Q: What does MACE-MPA-0 (machine-learned potential) give for MnFeCoNi (P3m1) (remark: without LO-TO splitting)?
A: The highest optical phonon frequency at Γ is 243 cm^-1.

Task: estimate the rigid-ion Morse (force field) result for cuprite Cu2O (+2.4% biaxial strain in the (110) plane, other dimensions held) (remark: without LO-TO splitting).
Answer: highest optical phonon frequency at Γ 613 cm^-1
In the lab, unstrained Cu2O (cuprite, Pn-3m) shows a highest zone-centre phonon of 605 cm⁻¹ (single crystal, infrared reflectance with Kramers-Kronig transformation).

Q: What does SevenNet-l3i5 (machine-learned potential) give for Ir2RhCoAl4 (P4/mmm) (remark: without LO-TO splitting)?
A: The highest optical phonon frequency at Γ is 408 cm^-1.

Task: estimate the PBE+D3(BJ) result for MoSSe (P-6m2) (-0.8% biaxial strain in the (0001) plane) (remark: without LO-TO splitting).
Answer: highest optical phonon frequency at Γ 459 cm^-1
Experiment gives MoSSe (Janus 2H-type monolayer, P3m1) a highest zone-centre phonon of 444 cm⁻¹ (monolayer, 10 K, Raman).

Q: What does PBE give for AgAlTe2 (R-3m) (remark: without LO-TO splitting)?
A: The highest optical phonon frequency at Γ is 260 cm^-1.

Task: estimate the LDA result for MoP (P63/mmc) (+1% biaxial strain in the (0001) plane) (remark: without LO-TO splitting).
Answer: highest optical phonon frequency at Γ 464 cm^-1
In experiments on unstrained MoP (P-6m2), the highest zone-centre phonon is 409 cm⁻¹ (single crystal, Raman at room temperature).

Task: estimate the rev-vdW-DF2 result for SiH (P-3m1) (-3% biaxial strain in the (0001) plane, other dimensions held) (remark: without LO-TO splitting).
Answer: highest optical phonon frequency at Γ 2139 cm^-1

Task: estimate the MACE-MPA-0 (machine-learned potential) result for a two-dimensional crystal of NbSe2 (+1.5% biaxial strain in its plane) (remark: without LO-TO splitting).
Answer: highest optical phonon frequency at Γ 287 cm^-1

Task: estimate the rigid-ion Morse (force field) result for MgGeO3 (R32) (remark: without LO-TO splitting).
Answer: highest optical phonon frequency at Γ 847 cm^-1
Experimentally, MgGeO3 (R-3) has a highest zone-centre phonon of 719 cm⁻¹ (powder, 293 K, Raman spectroscopy).

Task: estimate the SevenNet-l3i5 (machine-learned potential) result for BaAl2TiO6 (R32) (remark: without LO-TO splitting).
Answer: highest optical phonon frequency at Γ 780 cm^-1

Q: What does PET-OMat-S (machine-learned potential) give for CsRe2P2 (I4/mmm) (remark: without LO-TO splitting)?
A: The highest optical phonon frequency at Γ is 361 cm^-1.

Q: What does PBEsol give for Al2CS (R3m) (remark: without LO-TO splitting)?
A: The highest optical phonon frequency at Γ is 730 cm^-1.

Q: What does PBE give for B2 CoAl (Pm-3m) (remark: without LO-TO splitting)?
A: The highest optical phonon frequency at Γ is 327 cm^-1.

Task: estimate the SevenNet-l3i5+D3(BJ) (machine-learned potential) result for Na2TaNbO6 (R3) (remark: without LO-TO splitting).
Answer: highest optical phonon frequency at Γ 905 cm^-1

Task: estimate the PBEsol result for zincblende GaP (F-43m) (+1% biaxial strain in the (110) plane) (remark: without LO-TO splitting).
Answer: highest optical phonon frequency at Γ 353 cm^-1
In the lab, unstrained GaP (zinc blende, F-43m) shows a highest zone-centre phonon of 367.3 cm⁻¹ (300 K, Raman scattering).

Task: estimate the PBEsol result for RuAl2 (I4/mmm) (at 15 GPa) (remark: without LO-TO splitting).
Answer: highest optical phonon frequency at Γ 492 cm^-1

Task: estimate the PBEsol result for KNbH3 (Pm-3m) (remark: without LO-TO splitting).
Answer: highest optical phonon frequency at Γ 1434 cm^-1

Task: estimate the PBE result for pyrite-type PdS2 (Pa-3) (remark: without LO-TO splitting).
Answer: highest optical phonon frequency at Γ 437 cm^-1
Measurements on PdS2 (Pbca) find a highest zone-centre phonon of 482 cm⁻¹ (film, 10 nm, polarized Raman).

Q: What does MACE-MPA-0 (machine-learned potential) give for V2O5 (Cmmm) (on the lattice of Ta2O5) (remark: without LO-TO splitting)?
A: The highest optical phonon frequency at Γ is 449 cm^-1.
In the lab, unstrained V2O5 (Pmmn) shows a highest zone-centre phonon of 992 cm⁻¹ (Raman spectroscopy).

Task: estimate the LCBOP (force field) result for a two-dimensional crystal of C (+1% uniaxial strain in its plane, at right angles to a shortest lattice vector) (remark: without LO-TO splitting).
Answer: highest optical phonon frequency at Γ 1510 cm^-1

Q: What does PET-OMat-S (machine-learned potential) give for ReTcO6 (P4/mmm) (remark: without LO-TO splitting)?
A: The highest optical phonon frequency at Γ is 848 cm^-1.

Task: estimate the PET-MAD-S 1.6 (machine-learned potential) result for a sheet of Sn2PtS4Se2 (+0.8% biaxial strain in its plane) (remark: without LO-TO splitting).
Answer: highest optical phonon frequency at Γ 313 cm^-1

Q: What does GFN1-xTB (tight binding) give for a two-dimensional crystal of MoSe2 (-2% biaxial strain in its plane) (remark: without LO-TO splitting)?
A: The highest optical phonon frequency at Γ is 309 cm^-1.

Q: What does Stillinger-Weber (force field) give for Zn2SeTe (P3m1) (remark: without LO-TO splitting)?
A: The highest optical phonon frequency at Γ is 314 cm^-1.